Computed values

Crystal & Symmetry & System & experiment & Method & Result \\
\hline
ZrO2 & Pnma & - & ZrO2 (P21/c): volume = 11.70 Å³/atom (diffraction) & SevenNet-l3i5 (machine-learned potential) & cell volume per atom 21.9 Å3/atom \\
orthorhombic tungsten diphosphide(010) surface & - & film thickness 5.6 Å & - & DFT-PBEsol & mean distance to the closest neighbouring atom 2.302 Å; slab thickness between the outermost nuclei 4.590 Å; minimum nearest-neighbour distance 2.224 Å \\